{"formula": "Zn4Ag2Au4SrBa", "sg": "C2/m, No. 12", "case": "P = 3 GPa", "xc": "PET-OMAD-S (machine-learned potential)", "remark": "without LO-TO splitting", "highest phonon wavenumber at q = 0 (without LO–TO splitting) [cm-1]": 200}
{"formula": "HfTaC2", "sg": "R3m, No. 160", "xc": "DFT-PBEsol", "remark": "without LO-TO splitting", "highest phonon wavenumber at q = 0 (without LO–TO splitting) [cm-1]": 700}
{"formula": "Sc2Sn2Te5", "sg": "P-3m1, No. 164", "xc": "DFT (LDA)", "remark": "without LO-TO splitting", "highest phonon wavenumber at q = 0 (without LO–TO splitting) [cm-1]": 235}
{"formula": "Ca2GaNbO6", "sg": "I4/m", "xc": "DFT (r2SCAN)", "remark": "without LO-TO splitting", "highest phonon wavenumber at q = 0 (without LO–TO splitting) [cm-1]": 846}
{"formula": "TlRbI2O6", "sg": "Pm, No. 6", "case": "cell parameters taken from KRbI2O6", "xc": "hybrid DFT (HSE06)", "remark": "without LO-TO splitting", "highest phonon wavenumber at q = 0 (without LO–TO splitting) [cm-1]": 830}
{"formula": "Au3Ru", "sg": "Pm-3m, No. 221", "case": "cell parameters taken from RuPt3", "xc": "DFT-PBEsol", "remark": "without LO-TO splitting", "highest phonon wavenumber at q = 0 (without LO–TO splitting) [cm-1]": 226}
{"formula": "CsH2N", "sg": "Cm", "xc": "hybrid DFT (HSE06)", "remark": "without LO-TO splitting", "highest phonon wavenumber at q = 0 (without LO–TO splitting) [cm-1]": 3475}
{"formula": "AgPtMo5Nb", "sg": "Pmm2, No. 25", "xc": "DFT-PBEsol", "remark": "without LO-TO splitting", "highest phonon wavenumber at q = 0 (without LO–TO splitting) [cm-1]": 293}
{"formula": "IrRhAl2", "sg": "Cmme", "xc": "PET-OMAD-S (machine-learned potential)", "remark": "without LO-TO splitting", "highest phonon wavenumber at q = 0 (without LO–TO splitting) [cm-1]": 408}
{"formula": "In2SrI4", "sg": "C2/m, No. 12", "xc": "r2SCAN+rVV10", "remark": "without LO-TO splitting", "highest phonon wavenumber at q = 0 (without LO–TO splitting) [cm-1]": 135}
{"formula": "In2SrBa2", "sg": "P-3m1, No. 164", "xc": "hybrid DFT (HSE06)", "remark": "without LO-TO splitting", "highest phonon wavenumber at q = 0 (without LO–TO splitting) [cm-1]": 115}
{"formula": "AlRuHf4", "sg": "I422, No. 97", "xc": "hybrid DFT (HSE06)", "remark": "without LO-TO splitting", "highest phonon wavenumber at q = 0 (without LO–TO splitting) [cm-1]": 343}
{"formula": "IrNb4", "sg": "I4/m, No. 87", "xc": "DFT (r2SCAN)", "remark": "without LO-TO splitting", "highest phonon wavenumber at q = 0 (without LO–TO splitting) [cm-1]": 264}
{"formula": "AlZrSb2", "sg": "Amm2, No. 38", "xc": "PET-OMat-S (machine-learned potential)", "remark": "without LO-TO splitting", "highest phonon wavenumber at q = 0 (without LO–TO splitting) [cm-1]": 285}
{"formula": "Ti6Nb2VZn3", "sg": "Cmmm", "case": "+2.4% biaxial strain in the (001) plane, other dimensions held", "xc": "DFT-PBEsol", "remark": "without LO-TO splitting", "highest phonon wavenumber at q = 0 (without LO–TO splitting) [cm-1]": 242}
{"formula": "K2NiF4-type distrontium titanate", "case": "strained +2.25% in shear between [001] and [110]", "xc": "DFT-PBEsol", "remark": "without LO-TO splitting", "highest phonon wavenumber at q = 0 (without LO–TO splitting) [cm-1]": 557, "experiment": "unstrained Sr2TiO4 (I4/mmm): highest zone-centre phonon 578 cm⁻¹ (powder, Raman)"}
{"formula": "MgOBr", "sg": "C2/m, No. 12", "xc": "r2SCAN+D3(BJ)", "remark": "without LO-TO splitting", "highest phonon wavenumber at q = 0 (without LO–TO splitting) [cm-1]": 924}
{"formula": "SnZrO4", "sg": "Cmmm, No. 65", "xc": "HISS", "remark": "without LO-TO splitting", "highest phonon wavenumber at q = 0 (without LO–TO splitting) [cm-1]": 806}
{"formula": "MoPt2-type Ni2V", "case": "uniaxially strained by +2% along [001]", "xc": "PET-OMAD-S (machine-learned potential)", "remark": "without LO-TO splitting", "highest phonon wavenumber at q = 0 (without LO–TO splitting) [cm-1]": 276}
{"formula": "D019 MoRh3", "sg": "P63/mmc", "xc": "hybrid DFT (HSE06)", "remark": "without LO-TO splitting", "highest phonon wavenumber at q = 0 (without LO–TO splitting) [cm-1]": 238}
{"formula": "IrLiSe2", "sg": "P-3m1, No. 164", "xc": "PET-OMat-S (machine-learned potential)", "remark": "without LO-TO splitting", "highest phonon wavenumber at q = 0 (without LO–TO splitting) [cm-1]": 292}
{"formula": "Ca2HgP2", "sg": "I4/mmm", "xc": "PBEsol+D3", "remark": "without LO-TO splitting", "highest phonon wavenumber at q = 0 (without LO–TO splitting) [cm-1]": 354}
{"formula": "InCu2Zr", "sg": "Fm-3m, No. 225", "xc": "PET-OMAD-S (machine-learned potential)", "remark": "without LO-TO splitting", "highest phonon wavenumber at q = 0 (without LO–TO splitting) [cm-1]": 190}
{"formula": "W3Te4", "sg": "P6_3/m, No. 176", "case": "uniaxially strained by +3% along [1-100]", "xc": "hybrid DFT (HSE06)", "remark": "without LO-TO splitting", "highest phonon wavenumber at q = 0 (without LO–TO splitting) [cm-1]": 215}